Calculated properties

With r2SCAN+rVV10, we obtain for MgGa2Te4 [#111] a cell volume per atom of 31.8 Å^3/atom.
With HSE06, we obtain for Ti2Ta2O9 [#12] a formation enthalpy of -3.05 eV/atom.
With r2SCAN+rVV10, we obtain for ZrMo2O8 [#164] a mass per unit volume of 4.07 g/cc, an E_hull (compound itself excluded from the hull) of 33 meV atom⁻¹ and a cohesive energy of the solid of 6.24 eV/atom. When ZrMo2O8 (monoclinic, C2/c) is measured, the density is 4.771 g/cm³ (powder, X-ray density, X-ray diffraction).
Calculations on C40 VSi2 [P6222] with r2SCAN yield a shear modulus G of 163 GPa and a Young's modulus of 379 GPa. As measured, it has a shear modulus of 147.9 GPa (single crystal, Hill average of measured single-crystal elastic constants) and a Young's modulus of 331 GPa.
With r2SCAN+rVV10, we obtain for the (001) surface of ZrSn2Se4 [C2/m] an ionization potential (IP) of 5.13 eV.
Calculations on ThZr2N4 [#227] with r2SCANh yield a calculated smallest direct gap of 1.97 eV, a mass per unit volume of 7.46 g/cc and an E_hull (compound itself excluded from the hull) of 45 meV atom⁻¹.
With ensemble Monte Carlo (on r2SCAN's valleys corrected by HSE06), we obtain for CsSi3As3 [Pmn21] (bands: hse06, direction: fastest, kelvin: 300, field: 100, length: 50) (remark: with couplings borrowed from higher states) a Monte Carlo electron mobility along the field of 360 cm² V⁻¹ s⁻¹.
With r2SCAN, we obtain for Rb2Sn2O3 [#199] a shear modulus G of 16 GPa and a Young's modulus of 40 GPa.
Calculations on Na3PO4 [#31] with r2SCAN, for one domain at 0 K yield a magnitude of d33 along [001] of 12.8 pC/N.
With r2SCAN+rVV10, for the best-conducting or the mean polarisation, we obtain for Si3C13 [#3] a threshold energy for interband transitions to give ε″ = 1 (most conductive or averaged polarisation) of 0.33 eV.
Calculations on CaSnSe2 [#141] with HSE06 yield a formation enthalpy of -1.29 eV/atom.
Calculations on MgNi3Ge2 [#183] with r2SCAN (remark: the magnetic order is undecided) yield a magnetic moment of 0.05 Bohr magnetons per atom.
With an independent-particle absorption spectrum (r2SCAN, shifted to HSE06+D3's gap), we obtain for MgGa2S4 [#166] a calculated offset of the absorption edge above Eg of 0.82 eV.
Calculations on SiSeS [#33] with HSE06+D3 yield a cell volume per atom of 24.9 Å^3/atom.
Calculations on wurtzite BP with an optimally tuned hybrid yield a calculated band gap Eg of 1.83 eV. Measurements on BP (F-43m) find a band gap of 2.0 eV (300 K).
Calculations on the (2-1-13) surface of Ba8Bi10O27 [#148] with r2SCAN (remark: perhaps lowered by a distortion) yield an E_surf of 0.45 J/m^2.
With r2SCAN+D4, we obtain for W2SeS3 [#187] a cell volume per atom of 19.1 Å^3/atom.
With Boltzmann equation in r2SCAN+rVV10, we obtain for CsAgSiTe3 [#198] (temperature: 300) a BTE-calculated mean phonon thermal conductivity κph at 300 K using the r²SCAN functional of 0.20 W m-1 K-1, a minimum principal component of κph(300 K) from the BTE at the r²SCAN level of 0.20 W m-1 K-1, a ratio of largest to smallest principal lattice thermal conductivity at 300 K from the phonon Boltzmann equation at the r²SCAN level of 1.00, a mean phonon Γ/ω (r2SCAN+vdW, 300 K) of 4.7 % and a wave-like tunneling fraction of the lattice thermal conductivity at 300 K from r2SCAN with van der Waals corrections of 60 %.
Calculations on RhTaO4 [I41md] with r2SCAN yield a K0 of 250 GPa.
With r2SCAN, we obtain for Ni2SiO6 [#162] a formation enthalpy of -1.36 eV/atom.
With BSE on r2SCAN, we obtain for Rb3KLi2Y2(O2)F10 [#15] (element: O) a redshift of the first oxygen K-edge peak from the conduction band onset by the Bethe-Salpeter equation of 6.4 eV and a X-ray linear dichroism (XLD) at the oxygen K edge of 17.32 Mb.
With r2SCAN, we obtain for the (10-11) surface of TiAl5 [P6322] a workfunction of 4.24 eV.
With PBEsol, we obtain for Ru2Ir [#63] a shear modulus G of 226 GPa and a Young's modulus of 561 GPa.
With HSE06+D3, we obtain for Zn2TeSe [#122] a formation enthalpy of -0.67 eV/atom.
Calculations on Mo9Si7 [#121] with r2SCAN yield a formation enthalpy of -0.35 eV/atom.
With r2SCAN, we obtain for the (12-32) surface of Ca2MgPd3 [#166] a workfunction of 3.14 eV.
Calculations on Mg3BeS4 [#121] with DD-r2SCANH yield a calculated band gap Eg of 5.45 eV.
With HSE06, we obtain for Sr16Al8Ta3Nb5O48 [P4/mmm] a formation enthalpy of -3.13 eV/atom.
Calculations on BaGa4Te7 [Pmn21] with HSE06 yield a calculated smallest direct gap of 1.84 eV.
With a learned potential, quasi-harmonic to first order, on a structure that the potential relaxed and DFT didn't, we obtain for CaTa4O11 [P6322] an average linear thermal expansion coefficient at 300 K (machine-learning potential) of 4.8 ppm/°C, a mean linear thermal expansion coefficient from 300 to 1000 K predicted by a machine-learning potential of 5.9 ppm/°C, a MLIP-predicted mode-averaged Gruneisen parameter at T = 300 K of 1.13, a constant-volume temperature derivative of pressure at 300 K from a machine-learned force field of 2.73 MPa/K, an axial thermal expansivity along a at T = 300 K using a machine-learned force field of 8.4 ppm/°C and an αb (300 K, MLIP) of 8.4 ppm/°C.
With r2SCAN+rVV10, we obtain for HgCdS2 [#122] a mass per unit volume of 6.19 g/cc, an E_hull (compound itself excluded from the hull) of 26 meV atom⁻¹ and a cohesive energy of the solid of 2.54 eV/atom.
With r2SCAN, we obtain for the (0001) surface of ScMo2B4P [#187] a workfunction of 5.54 eV.